Computed values

SevenNet-l3i5+D3(BJ) (machine-learned potential) predicts that platinum(IV) sulfide (space group R-3m, no. 166) (at 2 GPa) has a cell volume per atom of 20.1 Å3/atom. In experiments on PtS2 (P-3m1) at ambient pressure, the volume is 18.26 Å³/atom (diffraction).

OFR2 predicts that Ce2Se2BrCl (space group P-4m2) (+2% uniaxial strain along [001]) has a magnetic moment per atom of 0.33 Bohr magnetons per atom.

HSE12 predicts that Pd2AuAgSn4 (space group P-3m1) has a computed Eg of 0.00 eV.

MS-B86bl predicts that Al6OsReU4 (space group P-3m1, no. 164) (+1.5% uniaxial strain along [0001]) has a density of electronic states g(E) within roughly 0.4 eV on either side of the Fermi level of 1.461 states/eV per atom, a spin polarization near the Fermi level of 49.96 % and a largest local spin magnetic moment μ_spin of 2.105 Bohr magnetons.

TASK gives BeAg2GeO4 (space group I-4) a computed minimum direct band gap of 1.935 eV.

hybrid DFT (HSE06) gives Ag2GeTe3 (space group Cmc2_1, no. 36) a distance from Te to its farthest first-shell neighbor of 2.820 Å.

DFT-PBEsol predicts that Sm2FeGe4 (space group Amm2) has a magnetic moment per atom of 1.78 Bohr magnetons per atom.

CHGNet 0.3.0 (machine-learned potential) predicts that D023 MnPd3 (space group I4/mmm) (+1% biaxial strain in the (100) plane) has a strain energy per atom of 0.588 meV per atom and a ⟨σ∥⟩ (tension positive) of 0.481 GPa.

DFT (LDA) gives CdSnGeO5 (space group C2/c) a computed Eg of 1.59 eV.

DFT (r2SCAN) predicts that BeCd5Te6 (space group P3m1, no. 156) has a hole eff. mass (directional harmonic avg.) of 0.285 m_0.

PET-OMat-S+D3(BJ) (machine-learned potential) gives HfPtSe8Zr2 (space group P1, no. 1) a cell volume per atom of 23.3 Å3/atom.

PET-OMat-S (machine-learned potential) predicts that Sc4RhCo2Ag (space group R-3m) has a wavenumber of the lowest-lying optical phonon at the Brillouin zone centre (negative if imaginary) of 85.09 cm-1.

MS1 predicts that HfSe4Zn2 (space group I-42m, no. 121) has a hole eff. mass (directional harmonic avg.) of 0.828 m_0.

r²SCAN-L predicts that CoGe2IrTa2 (space group Pmc2_1, no. 26) (-1.2% biaxial strain in the (100) plane) (remark: doubtful: the average over energy may be far from the value at the Fermi level itself, and can even change the other way) has a density of electronic states g(E) within roughly 0.4 eV on either side of the Fermi level of 0.445 states/eV per atom.

DFT-PBEsol gives As2Ba2Cd (space group Ibam, no. 72) a conduction-band effective mass of 0.52 m_0.

DFT-PBEsol predicts that C2InZr3 MAX phase has a density of electronic states g(E) within roughly 0.4 eV on either side of the Fermi level of 0.290 states/eV per atom.

DFT-PBEsol predicts that Mn2S4Ti (space group Cm, no. 8) (-0.8% biaxial strain in the (001) plane) has a cell volume per atom of 13.9 Å3/atom.

vdW-DF-cx gives a free-standing 2D crystal of InSbSnTe4 a computed minimum direct band gap of 0.684 eV.

DFT-PBEsol predicts that Al3Ir3Si (space group R-3m, no. 166) has a cell volume per atom of 14.6 Å3/atom.

optPBE-vdW predicts that ScCu7O12 (space group Im-3) (-1.5% biaxial strain in the (110) plane) has a density of electronic states g(E) within roughly 0.4 eV on either side of the Fermi level of 0.404 states/eV per atom.

hybrid DFT (HSE06) predicts that HfIn2Nb3 (space group P1, no. 1) (-2% biaxial strain in the (001) plane) has a cell volume per atom of 19.2 Å3/atom.

DFT (LDA) gives AsCrRh (space group P-62m, no. 189) (spins parallel) (remark: doubtful) a cell volume per atom of 13.8 Å3/atom. As measured, AsCrRh (P-62m) has a volume of 14.58 Å³/atom (diffraction).

vdW-DF-cx gives molybdenum diphosphide (space group Cmc2_1, no. 36) (+1.5% uniaxial strain along [100], other dimensions held) a density of electronic states g(E) within roughly 0.2 eV on either side of the Fermi level of 0.181 states/eV per atom.

TASK gives SrSbO3 (space group C2/m) an optical absorption threshold at 10 per micron of 2.513 eV, a R at 589 nm of 18.74 %, an index of refraction at 589 nm of 2.527, an imaginary part of the refractive index at 589 nm of 0.000, an index of refraction at 193 nm of 1.782 and an imaginary part of the refractive index at 193 nm of 0.532.

DFT-PBEsol gives Ag2HfRh4Si (space group P4/mmm, no. 123) (on the lattice of HfRh4Zn2Si) a density of electronic states g(E) within roughly 0.2 eV on either side of the Fermi level of 0.565 states/eV per atom, a shear modulus (VRH average) of 63.46 GPa, an isotropic Young's modulus in the Voigt–Reuss–Hill (VRH) scheme of 177.5 GPa, an elastic stiffness coefficient c11 of 387.1 GPa, an elastic stiffness coefficient c12 of 193.8 GPa and an elastic stiffness coefficient c13 of 286.2 GPa.

DFT-PBEsol gives Mo4Ti5 (space group P-3m1, no. 164) a wavenumber of the lowest-lying optical phonon at the Brillouin zone centre (negative if imaginary) of 100.1 cm-1.

PBEsol+DMFT predicts that I6MnNa2 (space group Fm-3m, no. 225) has a largest local d moment surviving at long times in the paramagnet of 3.748 Bohr magnetons and a maximum equal-time d-shell moment of 3.917 Bohr magnetons.

WC predicts that Cs2TaOCl5 (space group I4mm) has a conduction-band effective mass of 1.76 m_0.

DFT-PBEsol gives Au2Cr (space group Pnma, no. 62) (at 3 GPa) a cell volume per atom of 15.8 Å3/atom.

WC predicts that a free-standing 2D crystal of S3TeW2 has a hole eff. mass (directional harmonic avg.) of 2.929 m_0.

r²SCAN+D3(BJ) gives As2F12Zn (space group P-1, no. 2) (at 4.5 GPa) a cell volume per atom of 10.7 Å3/atom.

DFT (r2SCAN) predicts that stannite BeCu2Se4Sn has a cell volume per atom of 21.5 Å3/atom.